HfZr2CoNi2Al3 (Amm2) by r2SCAN+SOC → volume 15.6 A^3/atom
CaGaGe (P63/mmc) by r2SCAN → volume 22.2 A^3/atom; vs lab value: volume = 22.31 Å³/atom (diffraction)
KRbCd2Co2Cl12 (C2) by PBEsol → volume 27.2 A^3/atom
Au2Ag3 (I4/mmm) by SevenNet-l3i5 (machine-learned potential) → volume 18.1 A^3/atom
Hf4Ir3Au (Pm) by HSE06 → volume 18.3 A^3/atom
Ti2Cu3 (Cmcm) by PBEsol → volume 13.4 A^3/atom; vs lab value: Ti2Cu3 (I4/mmm): volume = 13.77 Å³/atom (diffraction)
hexagonal zinc metatitanate, -1% uniaxial deformation along [0001] by rigid-ion Morse (force field) → volume 10.3 A^3/atom
BaSnO2Br2 (P4mm) by rev-vdW-DF2 → volume 22.1 A^3/atom